First-principles data

LaY3Al4O12 [Im-3m] was studied in SevenNet-0+D3(BJ) (machine-learned potential), where its atomic volume equals 10.3 Å3/atom.
Within PET-OMat-S (machine-learned potential), La2FeCoSi2 [P-4m2] is found to have an atomic volume of 19.9 Å3/atom.
Within DFT-r2SCAN, Hg3Cd2SeTe4 [Cm] is found to have an atomic volume of 34.1 Å3/atom.
Within DFT-r2SCAN, Ca3ZnF8 [Pm-3m] is found to have an atomic volume of 12.6 Å3/atom.
Within rev-vdW-DF2, Hf2SSe2Te [Pm] is found to have an atomic volume of 25.7 Å3/atom.
ordered Cs0.25K0.75Cl [Im-3m] was studied in DFT-r2SCAN, where its atomic volume equals 29.5 Å3/atom.
Experimentally, Ag3CrO4Cl (P4/nmm) has a volume of 16.10 Å³/atom (293 K, diffraction). Ag3CrO4Cl [P4/nmm] was studied in PBEsol+U, where its atomic volume equals 15.5 Å3/atom.
Within non-SCC DFTB (tight binding), Si2CN4 [Aea2] is found to have an atomic volume of 11.8 Å3/atom.
Within PBE+D3(BJ), InGaSe2 [P-3m1] is found to have an atomic volume of 26.9 Å3/atom.
ScInO3 [R32] was studied in DFT-PBE, where its atomic volume equals 12.6 Å3/atom.
Within PET-MAD-S 1.6+D3(BJ) (machine-learned potential), indium monoselenide [R3m] is found to have an atomic volume of 29.2 Å3/atom.
Experiment gives Fe3Pd (Pm-3m) a volume of 13.91 Å³/atom (diffraction). L12 Fe3Pd was studied in DFT-PBEsol, where its atomic volume equals 12.3 Å3/atom.
Within DFT-PBE, GaB5Sb6 [Cm] is found to have an atomic volume of 20.0 Å3/atom.
La2Mg7Cd [C222] was studied in PET-MAD-S 1.6 (machine-learned potential) (remark: doubtful: it relaxed to a cell whose proportions differ from the given one's by over 8%), where its atomic volume equals 26.4 Å3/atom.
Ta2WSi6 [C222] was studied in MACE-MPA-0 (machine-learned potential), where its atomic volume equals 14.1 Å3/atom.
Within PET-MAD-S 1.6 (machine-learned potential), Zr3Ru3VSi2 [P-62m] is found to have an atomic volume of 16.2 Å3/atom.
Within DFT-r2SCAN, Sc9B3In2Sn [P-3m1] is found to have an atomic volume of 20.4 Å3/atom.
Experiment gives AlN (P63mc) a volume of 10.43 Å³/atom (diffraction). Within DFT-r2SCAN, layered hexagonal AlN [P63/mmc] is found to have an atomic volume of 9.7 Å3/atom.
Within vdW-DF, HfSn2SiO8 [C2] is found to have an atomic volume of 19.6 Å3/atom.
Within DFT-PBE, HgGeSe2 [Pmn2_1] (remark: doubtful: it relaxed to a cell whose proportions differ from the given one's by over 8%) is found to have an atomic volume of 26.7 Å3/atom.
In experiments on TiNiSi (Pnma), the volume is 13.19 Å³/atom (diffraction). orthorhombic TiNiSi was studied in DFT-PBE, where its atomic volume equals 13.2 Å3/atom.
Cu3FeSb2 [P4mm] was studied in DFT-PBE, where its atomic volume equals 16.5 Å3/atom.
LaScAl2O6 [Imm2] was studied in PET-OMat-S (machine-learned potential), where its atomic volume equals 10.5 Å3/atom.
ordered GaP0.5Sb0.5 [Pm] was studied in DFT-PBEsol, where its atomic volume equals 24.0 Å3/atom.